MgRh5 (R32); HISS (remark: without LO-TO splitting); ω_max(Γ): 331 cm^-1
Zr4SeS (P-6m2); revTPSS; mean atomic volume: 20.8 Å³ per atom
tetragonal Al4HgIn3Zn4 (#107); DFT (PBEsol); mean atomic volume: 18.6 Å³ per atom
orthorhombic TlAgSe (#62), ε_biax = -2.4% in the (010) plane; r2SCAN meta-GGA; mean atomic volume: 24.3 Å³ per atom [measured: unstrained TlAgSe (Pnma): volume 25.11 Å³/atom (diffraction)]
orthorhombic Al4Rh2Cu (#65); rev-vdW-DF2; mean atomic volume: 14.6 Å³ per atom
PbSi6C7 (I-4m2); PET-OMAD-S (machine-learned potential); enthalpy of formation: 0.06 eV per atom
tetragonal ZnSiBi2 (#122); DFT (PBEsol); mean atomic volume: 30.2 Å³ per atom
monoclinic HgAgPTe4 (#7); r2SCAN meta-GGA; electron effective mass: 0.11 m₀
tetragonal ZnSrGeS4 (#82); r2SCAN meta-GGA; hole conductivity effective mass (directional harmonic mean): 1.483 m₀
VFeSb (P63/mmc); PBEsol+SOC (remark: doubtful); maximum site-projected spin moment: 0.324 μ_B
tetragonal Zn2MgS2Se (#119); r2SCAN meta-GGA; electron effective mass: 0.20 m₀
orthorhombic Mo2WC3 (#38); HSE12s; calculated band-gap energy: 0.00 eV
monoclinic TiCdCu2S2Se2 (#5); DFT (PBEsol) (remark: doubtful); hole conductivity effective mass (directional harmonic mean): 0.759 m₀
AuSbSe2 (R-3m); N12 (remark: doubtful: the gap is so narrow that the bands may be crossed or inverted); calculated band-gap energy: 0.13 eV
tetragonal BiZrY (#139); HSE06 hybrid DFT; elastic constant C33: 154.2 GPa; elastic constant C44: 44.75 GPa; Poisson's ratio from the Hill-averaged bulk and shear moduli: 0.273; longitudinal wave velocity of the polycrystalline aggregate: 4.062 km s⁻¹; shear sound speed (polycrystalline): 2.271 km s⁻¹; θ_D from the mean sound velocity: 252.9 K
Li2MgThTe4 (P2/m); PET-OMat-S (machine-learned potential); enthalpy of formation: -1.03 eV per atom
triclinic ordered ZrS2Br1.5Cl0.5 (#1); rVV10; calculated direct band gap: 1.422 eV
Mn2WCo3Pt3Ni3 (P-1); DFT-LDA; mean density of states in a window of roughly ±0.4 eV centred on E_F: 1.112 states/eV per atom; spin polarization ratio near the Fermi energy: 7.78 %; maximum site-projected spin moment: 3.168 μ_B
orthorhombic Sc2C (#58); DFT (PBEsol); mean atomic volume: 16.5 Å³ per atom
tetragonal VNaK2O8 (#121); HSE06 hybrid DFT; calculated band-gap energy: 3.03 eV
Eu2FeH6 (Fm-3m), +0.5% biaxial strain in the (001) plane; PBEsol+SOC; maximum site-projected spin moment: 6.511 μ_B; maximum absolute m_orb over all atomic sites: 0.386 μ_B
cubic NaKRbSb (#216); MACE-MPA-0 (machine-learned potential); longitudinal wave velocity of the polycrystalline aggregate: 2.459 km s⁻¹; shear sound speed (polycrystalline): 1.237 km s⁻¹; θ_D from the mean sound velocity: 126.8 K
orthorhombic NiGe (#62); DFT (PBEsol); mean density of states in a window of roughly ±0.2 eV centred on E_F: 0.299 states/eV per atom
tetragonal Al7AuBa2 (#115); HSE06 hybrid DFT; calculated band-gap energy: 0.00 eV
orthorhombic CuIrHf (#63), ε_biax = -1.6% in the (010) plane; HSE06 hybrid DFT; min. optical phonon freq. at Γ (imag. as negative): 83.28 cm^-1
tetragonal PdIrNb2 (#123); SevenNet-0 (machine-learned potential) (remark: without LO-TO splitting); ω_max(Γ): 172 cm^-1
La3Bi6SbAs2 (C2/m), +1% biaxial strain in the (010) plane, other dimensions held; optB88-vdW; calculated band-gap energy: 0.00 eV
Sr2SiO4 (Fddd); PET-MAD-S 1.6 (machine-learned potential) (remark: without LO-TO splitting); ω_max(Γ): 878 cm^-1
trigonal Co2TaP2 (#164), constrained to the ZrCo2P2 lattice; DFT-LDA; mean density of states in a window of roughly ±0.2 eV centred on E_F: 0.585 states/eV per atom
orthorhombic ScZrLa2Ge2 (#71), P = 2 GPa; DFT (PBEsol); mean density of states in a window of roughly ±0.2 eV centred on E_F: 1.311 states/eV per atom
monoclinic ordered HgIn0.5Al0.5Br2 (#8); AM05; calculated direct band gap: 1.512 eV
triclinic AlInCuLiTe2S2 (#1); PET-OMAD-S+D3(BJ) (machine-learned potential); Hill shear modulus: 19.26 GPa; VRH-averaged elastic modulus E: 51.04 GPa; largest normal-mode wavenumber at the simulation cell's Brillouin-zone center: 461.3 cm^-1; alloy formation enthalpy from the I-4 parent compounds LiCuInAlTe4 and LiCuInAlS4: 14.66 meV atom⁻¹; Poisson's ratio from the Hill-averaged bulk and shear moduli: 0.325; longitudinal wave velocity of the polycrystalline aggregate: 3.948 km s⁻¹